Computed values

| compound | space group | system | theory | computed lowest direct band-gap energy E_dir [eV] | experiment |
|---|---|---|---|---|---|
| 1T-SnSe2 | P-3m1, trigonal | (0001) in-plane biaxial strain of -2% | GW (G0W0 from PBE) | 1.597 | unstrained SnSe2 (CdI2 type, P-3m1): smallest direct gap 1.97 eV (single crystal, 77 K, allowed direct transitions, optical absorption edge) |
| ordered AlAs0.5Sb0.5 | R3m, rhombohedral | - | DFT-PBEsol | 0.338 | - |
| ordered HfSn0.5Ge0.5O4 | Immm, orthorhombic | (001) biaxial strain, ε_∥ = -2.4%, ε_⊥ = 0 | hybrid DFT (HSE06) | 3.909 | - |
| AlBNAs | P-6m2, hexagonal | using the AlBNP cell parameters | r2SCAN+SOC | 0.984 | - |
| CdI2 | R-3m, rhombohedral | - | HSE03 | 2.891 | CdI2 (P63mc): smallest direct gap 3.8 eV (at an unstated temperature, by optical reflectivity, on a single crystal) |
| PbTiO3 | R3m | on the lattice of BaTiO3 | hybrid DFT (HSE06) | 3.822 | - |
| ordered CdS0.25Se0.25Te0.5 | Pm, monoclinic | P = 1.5 GPa | HSE06@PBE | 1.092 | - |
| SrPbZr2O6 | Pmm2, orthorhombic | (010) in-plane biaxial strain of +1.6% | DFT-PBE | 3.429 | - |